| Compound | Space group | System | lab value | Functional | Remark | Result |
|---|---|---|---|---|---|---|
| Pt | - | +2.25% (111) biaxial strain | - | DFT (PBEsol) | - | ab-plane ρ × λ 3.965 10⁻¹⁶ Ω m²; ρλ along the c-axis 3.084 10⁻¹⁶ Ω m²; elastic strain energy 14.50 meV atom⁻¹; ⟨σ_∥⟩ (tension positive) 6.912 GPa |
| Al5P2As2Sb | R3m | - | - | DFT (LDA) | - | enthalpy of formation -0.45 eV atom⁻¹ |
| YHBr2 | P63/mmc | - | - | r²SCAN+D3(BJ) | - | enthalpy of formation -1.92 eV atom⁻¹ |
| NiB4 | R-3m | - | - | DFT (PBEsol) | - | bulk modulus 263 GPa |
| LiScIrP | F-43m | - | - | MACE-MPA-0 (machine-learned potential) | without LO-TO splitting | highest-frequency Γ mode without LO–TO splitting 348 cm-1 |
| Al3BAs4 | Amm2 | - | - | DFT (LDA) | - | calculated electronic band gap 0.49 eV |
| Sc2CoPd | P4/mmm | - | - | rMS-RPBEl | - | net magnetization 0.20 Bohr magnetons per atom |
| Al6P2As3Sb | P-4m2 | - | - | r²SCAN+D3(BJ)-ATM+SOC | - | hole conductivity effective mass (directional harmonic mean) 0.338 m0 |
| HgGa4Sb4Te | R3m | -1% uniaxial deformation along [11-20] | - | DFT (r2SCAN) | - | average Poisson strain 0.237 % |
| Hf2TiSe6 | C2/m | - | - | OFR2 | doubtful: the gap is so narrow that the bands may be crossed or inverted | calculated electronic band gap 0.13 eV |
| ordered Mg0.25Zn0.75S | P-4m2 | cell parameters taken from CdZn3S4 | Mg0.25Zn0.75S (alloy, P63mc): band gap 3.95 eV (film, 300 K, optical transmission) | GW (G0W0 from r²SCAN) | - | calculated electronic band gap 3.79 eV |
| Hf4CuGa | I422 | cell parameters taken from Ta4CuGa | - | hybrid DFT (HSE06) | - | lowest zone-center optical phonon frequency (negative if imaginary) 78.60 cm-1 |
| InGa5P3As3 | P3m1 | - | - | DFT (r2SCAN) | without LO-TO splitting | highest-frequency Γ mode without LO–TO splitting 371 cm-1 |
| YRh2Zn3 | P6/mmm | - | - | SevenNet-l3i5 (machine-learned potential) | - | enthalpy of formation -0.61 eV atom⁻¹ |
| PF3 | Ama2 | - | - | BEEF-vdW | - | volume per atom 18.6 Å^3/atom |
| K2Cd2OSe2 | C2/m | +1.5% (010) biaxial strain | - | hybrid DFT (HSE06) | - | volume per atom 26.5 Å^3/atom |
| GePtS3Se | C2/m | - | - | DFT (PBEsol) | - | calculated electronic band gap 0.50 eV |
| KCuF2 | R-3m | - | - | mBEEF | - | volume per atom 21.6 Å^3/atom |
| In3NP2 | P63mc | - | - | PBEsol+D3(BJ) | doubtful: it includes the strain energy of another functional's geometry | enthalpy of formation 0.03 eV atom⁻¹ |
| BaHgF4 | P4/mmm | - | - | AK13 | - | m_e* 0.90 m0 |
| Cu2GeO2 | C2/c | - | - | DFT (r2SCAN) | - | lowest zone-center optical phonon frequency (negative if imaginary) 21.09 cm-1 |
| AgIn2 | Fm-3m | cell parameters taken from CuIn2 | - | DFT (LDA) | - | lowest zone-center optical phonon frequency (negative if imaginary) 149.2 cm-1 |
| RuCu | P4/nmm | - | - | DFT (r2SCAN) | - | density of states within about 0.2 eV of the Fermi energy 0.817 states/eV per atom; average band velocity magnitude at E_F 4.487 10⁵ m/s; polarization-averaged intraband plasma energy 6.458 eV; in-plane Drude plasma frequency 7.141 eV; Drude plasma energy ħω_p along the c axis 4.812 eV; orientationally averaged ρλ figure of merit 6.244 10⁻¹⁶ Ω m² |
| Nb2IrPt5 | I4/mmm | - | - | BEEF-vdW | - | volume per atom 16.0 Å^3/atom |
| Mg3TeS2 | Cmc21 | - | - | TPSS | doubtful: it includes the strain energy of another functional's geometry | enthalpy of formation -1.30 eV atom⁻¹ |
| CaRhSn5 | P4/mmm | - | - | OFR2 | - | density of states within about 0.2 eV of the Fermi energy 0.344 states/eV per atom |
| Ti3WPd2 | Cmmm | P = 4.5 GPa | - | DFT (LDA) | - | density of states within about 0.2 eV of the Fermi energy 0.898 states/eV per atom |
| NbGa | Cmcm | - | - | DFT (LDA) | - | density of states within about 0.2 eV of the Fermi energy 0.271 states/eV per atom; average band velocity magnitude at E_F 4.481 10⁵ m/s |
| ZnAu2Sn | Fm-3m | - | - | r²SCAN+rVV10 | - | density of states within about 0.2 eV of the Fermi energy 0.373 states/eV per atom; average band velocity magnitude at E_F 11.82 10⁵ m/s |
| Ba2Ag5BiS6 | C2/m | - | - | r²SCAN+D3(BJ)-ATM | - | calculated electronic band gap 1.51 eV |
| Ti2Ru3PtAl2 | I-4m2 | - | - | DFT (PBEsol) | - | volume per atom 13.8 Å^3/atom |
| Zr3RhNi2 | P4/mmm | - | - | AM05 | - | density of states within about 0.2 eV of the Fermi energy 1.107 states/eV per atom |